Computed values

1. CdScBi (space group P4/nmm, no. 129): BEEF-vdW cell volume per atom 27.7 A^3/atom
2. LaPtI (space group P-3m1, no. 164): HSE06+D3 cell volume per atom 32.7 A^3/atom
3. MgCd2Te2Se (space group P1, no. 1): DFT-HSE06 cell volume per atom 32.4 A^3/atom
4. Cu6Se3SCl4 (space group R3, no. 146): MACE-MPA-0 (machine-learned potential) cell volume per atom 22.8 A^3/atom
5. CsCl-type MgTb: DFT-PBEsol cell volume per atom 26.7 A^3/atom; vs lab value: volume 26.96 Å³/atom (diffraction)
6. Ag3Al4 (space group R-3m, no. 166): MACE-MPA-0 (machine-learned potential) cell volume per atom 16.8 A^3/atom
7. MnRu5 (space group P2/m, no. 10): DFT-PBEsol cell volume per atom 13.0 A^3/atom
8. Y4Zr2As5P (space group Cm, no. 8): MACE-MPA-0 (machine-learned potential) cell volume per atom 22.7 A^3/atom
9. Pb2SnS3 (space group Immm): PET-MAD-S 1.6 (machine-learned potential) cell volume per atom 26.1 A^3/atom
10. Ca2AlGeAs (space group P21/m): r2SCAN+rVV10 cell volume per atom 24.3 A^3/atom
11. KPtO6I (space group P312, no. 149): DFT-HSE06 cell volume per atom 15.6 A^3/atom
12. MgHg3STe3 (space group Cm, no. 8): DFT-r2SCAN cell volume per atom 32.3 A^3/atom
13. GaNbO4 (space group C2/m): DFT-r2SCAN cell volume per atom 12.5 A^3/atom; vs lab value: GaNbO4 (C2): volume 12.59 Å³/atom (diffraction)
14. Ca2Bi2Te3SeBr2 (space group Cm, no. 8): PET-OMat-S+D3(BJ) (machine-learned potential) cell volume per atom 33.5 A^3/atom
15. CoCuP (space group P4/nmm, no. 129): PET-OMat-S (machine-learned potential) cell volume per atom 11.6 A^3/atom
16. RuRh3Al8 (space group Immm, no. 71): DFT-PBEsol (remark: doubtful: it relaxed to a cell whose proportions differ from the given one's by over 8%) cell volume per atom 13.9 A^3/atom
17. Y3NiIn2Ga3 (space group P-62m): MACE-MPA-0 (machine-learned potential) cell volume per atom 21.8 A^3/atom
18. SnSiO4 (space group P6_3mc, no. 186): rigid-ion Morse (force field) cell volume per atom 22.5 A^3/atom
19. MoSeTe (space group Imm2, no. 44): r2SCAN+rVV10 cell volume per atom 23.2 A^3/atom
20. ScTiGe4 (space group Amm2, no. 38): MACE-MPA-0 (machine-learned potential) cell volume per atom 17.3 A^3/atom
21. GdPd2Si2 (space group Fmmm, no. 69): DFT-r2SCAN cell volume per atom 17.2 A^3/atom
22. Pb3SeTe2 (space group C2/c, no. 15): PET-OMat-S (machine-learned potential) cell volume per atom 33.6 A^3/atom
23. W3Se5Te (space group Cm): rev-vdW-DF2 cell volume per atom 21.6 A^3/atom
24. Pd8As2P (space group C2/m): DFT-PBEsol cell volume per atom 14.7 A^3/atom
25. Ca3AuIn3Ge2 (space group P-62m, no. 189): PET-MAD-S 1.6 (machine-learned potential) cell volume per atom 23.5 A^3/atom
26. Ba3SrSn2O8 (space group Amm2): DFT-PBEsol cell volume per atom 15.9 A^3/atom
27. Ta3MoSi2 (space group Fmm2, no. 42): DFT-r2SCAN cell volume per atom 15.6 A^3/atom
28. Sc2N (space group R-3m, no. 166): DFT-PBEsol cell volume per atom 15.7 A^3/atom
29. ZrTi2N3 (space group C2/m, no. 12): WC cell volume per atom 10.3 A^3/atom
30. LiCu3 (space group R-3m, no. 166): r2SCAN+rVV10 cell volume per atom 11.4 A^3/atom
31. ZrHf2Se6 (space group P-31m): rev-vdW-DF2 cell volume per atom 24.9 A^3/atom
32. Pb3SnSe2Te2 (space group Cm, no. 8): PET-OMat-S (machine-learned potential) cell volume per atom 32.2 A^3/atom